Computed values

LiSbO2 in P4mm, #99 | HSE06@PBE (remark: doubtful: the step to a band edge, which was taken from another method's bands, may not hold here) | theoretical band gap 1.97 eV
ordered Ti0.5Hf0.5Se2 in P-3m1, #164, on the lattice of TiPtSe4 | PBE | theoretical band gap 0.00 eV
Cd2ZnCl6 in P-3m1, +4.5% uniaxial strain along [11-20] | GLLB-SC | theoretical band gap 5.93 eV
xanthoconite Ag3AsS3 | PBE+D3 | theoretical band gap 1.71 eV; vs observed: Ag3AsS3 (proustite, R3c): band gap = 1.85 eV (powder, diffuse reflectance spectroscopy)
MnCoNi6 in P4/mmm, +3% shear strain between [100] and [001] | PBE | theoretical band gap 0.00 eV
zincblende AlAs in F-43m, #216, +3% shear strain between [001] and [110] | LDA | theoretical band gap 1.17 eV; vs observed: unstrained AlAs (zincblende, F-43m): band gap = 2.15 eV (300 K, indirect)
ZnO in P63/mmc, #194 | PBE0 | theoretical band gap 3.02 eV; vs observed: ZnO (P63mc): band gap = 3.2 eV (bulk)
cubic perovskite YAlO3 | HSE06@PBE | theoretical band gap 4.71 eV
ordered Mg0.5Zn0.5O in Pmn21, #31, +1% biaxial strain in the (001) plane | revTPSS | theoretical band gap 1.76 eV; vs observed: Mg0.5Zn0.5O (alloy): band gap = 4.5 eV (film)
ordered Mg0.375Zn0.625O in Pm, #6 | PBE | theoretical band gap 1.55 eV
antifluorite Rb2S in Fm-3m, #225 | HSE06@PBE | theoretical band gap 2.86 eV
MgPtTiO4 in Imma, #74, -2% uniaxial strain along [001] | PBE | theoretical band gap 0.00 eV
cubic perovskite SnHfO3, at 6 GPa | LDA (VWN) | theoretical band gap 1.70 eV
beta-GaN, -1.2% biaxial strain in the (110) plane | HSE06@PBE | theoretical band gap 3.11 eV; vs observed: unstrained GaN (cubic, F-43m): band gap = 3.3 eV
InAl5As2Sb4 in P3m1, #156, on the lattice of InGa5As2Sb4 | PBEsol | theoretical band gap 0.37 eV
Rb2SBr3I3 in R3m, #160 | PBE0@PBE | theoretical band gap 2.19 eV